rhombohedral SnSi6C7 (R3m) was studied in DFT-PBEsol, where its formation energy equals -0.04 eV/atom.
A 2D form of PtS2 (+1.2% biaxial strain in its plane) was studied in rSCAN, where its energy relative to the unstrained cell equals 3.499 meV/atom and its mean in-plane stress, positive in tension equals 1.389 N/m.
rhombohedral AlNbO2 (R-3m) was studied in DFT-PBEsol, where its formation energy equals -1.85 eV/atom.
Within r2SCAN+D3(BJ), monoclinic NbBr4 (C2/m) (+1.5% biaxial strain in the (100) plane) is found to have an energy relative to the unstrained cell of 1.665 meV/atom and a mean in-plane stress, positive in tension of 0.664 GPa.
A 2D form of SnSe (+0.75% biaxial strain in its plane) was studied in DFT-PBE, where its mean distance to the nearest neighbour equals 2.714 Å, its height between the outermost atoms equals 2.720 Å, its shortest distance from Se to its first shell of neighbours equals 2.714 Å and its longest distance from Se to its first shell of neighbours equals 3.074 Å.
orthorhombic TiNbGe2 (Cmmm) (-1% biaxial strain in the (001) plane) was studied in DFT-PBEsol, where its computed band gap equals 0.00 eV.
monoclinic In4Ga3As3Sb4 (Cm) (at 3 GPa) was studied in DFT-PBEsol, where its volume equals 27.7 Å³/atom.
orthorhombic CuAlF4 (Cmmm) was studied in PBE+D3(BJ), where its lowest optical phonon at the zone centre (negative if imaginary) equals -28.14 cm⁻¹.
Within PET-MAD-S 1.6 (machine-learned potential), rhombohedral ordered Mg3As1.5P0.5 (R-3m) is found to have a formation energy of -0.62 eV/atom.
FeSi (F-43m) was studied in DFT-PBE, where its density of states within about 0.2 eV of the Fermi level equals 1.595 states/eV per atom, its mean Fermi velocity equals 2.045 10⁵ m/s, its spin polarisation near the Fermi level equals -70.56 %, its largest spin moment on one atom equals 1.304 μB and its energy relative to the P213 structure equals 1227 meV/atom.
Within DFT-HSE06, LiAgSe (F-43m) (on the lattice of LiAgS) is found to have a computed band gap of 1.40 eV.
cubic perovskite CsSnBr3 was studied in DFT-HSE06, where its computed band gap equals 0.93 eV.
Within DFT-PBEsol, Mn2Ni4InGa (R-3m) (-3.6% uniaxial strain along [1-100], other dimensions held) (remark: doubtful) is found to have an energy relative to the unstrained cell of 15.82 meV/atom.
Within MACE-MPA-0 (machine-learned potential), monoclinic Ni3Au3Sn2 (Pm) is found to have a volume of 16.2 Å³/atom.
Within DFT-PBEsol, tetragonal BaTe2 (I4/mcm) (+2% biaxial strain in the (001) plane) is found to have a strain normal to the (001) plane of -1.772 %.
tetragonal ordered AlSb0.8As0.2 (I-4) was studied in PET-MAD-S 1.6+D3(BJ) (machine-learned potential), where its shear modulus (Hill average) equals 30.17 GPa, its Young's modulus (Hill average) equals 76.56 GPa, its elastic constant C11 equals 88.87 GPa, its elastic constant C12 equals 34.82 GPa, its elastic constant C13 equals 41.96 GPa and its elastic constant C33 equals 81.76 GPa.
Within DFT-r2SCAN, monoclinic Na3AlP2 (C2/c) (-4.5% biaxial strain in the (001) plane, other dimensions held) is found to have a mean electron effective mass of 0.49 m_e.
monoclinic Al3Ga3P2As4 (Cm) was studied in PET-OMat-S (machine-learned potential), where its lowest optical phonon at the zone centre (negative if imaginary) equals 66.33 cm⁻¹.
orthorhombic ordered Ta0.5Nb0.5N (Imm2) was studied in PW91, where its volume equals 11.0 Å³/atom.
Within PBE+D3(BJ), Sb8Te3Se9 (Pm) (-1% uniaxial strain along [010]) is found to have a volume of 27.5 Å³/atom.
A 2D form of PbPSe3 (on the lattice of PbPTe3) was studied in DFT-PBEsol, where its computed smallest direct gap equals 0.983 eV.
pyrite-type NiAs2 was studied in DFT-PBE (remark: doubtful: it includes the strain energy of another functional's geometry), where its energy relative to the C2/c structure equals -88.64 meV/atom.
In experiments on unstrained K2Te (Fm-3m), the volume is 45.15 Å³/atom (diffraction). cubic K2Te (Fm-3m) (-0.5% biaxial strain in the (110) plane) was studied in DFT-PBE, where its volume equals 46.3 Å³/atom.
Within LAK, monoclinic PtNiCu2 (C2/m) is found to have a density of states within about 0.2 eV of the Fermi level of 0.534 states/eV per atom and a mean Fermi velocity of 5.185 10⁵ m/s.